Computed values

## lead metatantalate (PbTa₂O₆) in #62
DFT (PBEsol) results
unit-cell parameter a: 11.07 angstrom
b-axis lattice constant: 7.646 angstrom
c lattice constant: 5.665 angstrom
volumetric mass density: 9.211 g/cm^3
avg. NN distance r_NN: 2.011 angstrom
shortest center-to-vertex distance in the Pb coordination polyhedron: 2.542 angstrom

## GdGa2AlO6 in R3
DFT (PBEsol) results
cell volume per atom: 10.5 Å3/atom

## magnesium silicon arsenide (MgSiAs₂) in #33
DFT-LDA results
hole eff. mass (directional harmonic avg.): 0.282 m_e

## Al1 In5 N6 in #157
PET-OMat-S (machine-learned potential) results
cell volume per atom: 15.0 Å3/atom

## F18 Li6 Mn1 V2 in #1
PBE+U results
unit-cell parameter a: 4.691 angstrom
b-axis lattice constant: 8.560 angstrom
c lattice constant: 8.623 angstrom

## C1 Mn1 O2 Sr1 in #47, uniaxial strain ∥ [100]: +1%
DFT (PBEsol) results
unit-cell parameter a: 3.728 angstrom
b-axis lattice constant: 3.870 angstrom
c lattice constant: 3.944 angstrom
volumetric mass density: 5.445 g/cm^3
avg. NN distance r_NN: 2.064 angstrom
shortest center-to-vertex distance in the O coordination polyhedron: 1.935 angstrom

## corundum-type gallium oxide, uniaxial strain ∥ [11̄00]: +0.75%
MACE-MPA-0 (machine-learned potential) results
total energy per atom referenced to zero strain: 0.420 meV/atom
σ_uniaxial (tensile > 0): 1.795 GPa

## molybdenum (Mo) in #225
DFT (PBEsol) results
cell volume per atom: 15.5 Å3/atom
expt.: Mo (Im-3m): volume = 15.57 Å³/atom (diffraction)

## Co1 Ge2 Hf1 Si2 in #160
MACE-MPA-0 (machine-learned potential) results
remark: without LO-TO splitting
highest Γ-point phonon frequency: 378 cm-1

## lanthanum lutetium oxide (LaLuO₃) in #156
revPBE results
cell volume per atom: 15.3 Å3/atom

## Ge1 Pd3 Ru3 Si2 in #174
DFT (PBE) results
net magnetic moment μ: 0.08 Bohr magnetons per atom

## ferroelectric lithium niobate, uniaxial strain ∥ [11̄00]: -0.5%
HSE06@PBE results
computed band gap E_g: 5.45 eV
expt.: unstrained LiNbO3 (ferroelectric, congruent, R3c): optical gap = 3.94 eV (UV-VIS absorption)

## O5 Ta1 W1 in #38
PET-OMAD-S (machine-learned potential) results
cell volume per atom: 13.4 Å3/atom

## O6 Pb1 Sn2 Sr1 in #123
DFT (PBE) results
bulk modulus: 144 GPa

## WC-type molybdenum mononitride, +1.6% (0001) biaxial strain
DFT-LDA results
frequency of the lowest Γ-point optical mode (negative values denote imaginary frequencies): 503.5 cm-1

## Ba1 Fe2 La1 O6 in #225, uniaxial strain ∥ [111]: -3%
DFT (PBEsol) results
unit-cell parameter a: 7.662 angstrom
volumetric mass density: 7.152 g/cm^3
avg. NN distance r_NN: 2.067 angstrom
shortest center-to-vertex distance in the La coordination polyhedron: 2.675 angstrom
distance from lanthanum to the furthest atom in its first coordination sphere: 2.743 angstrom
average strain perpendicular to the loading direction: 0.768 %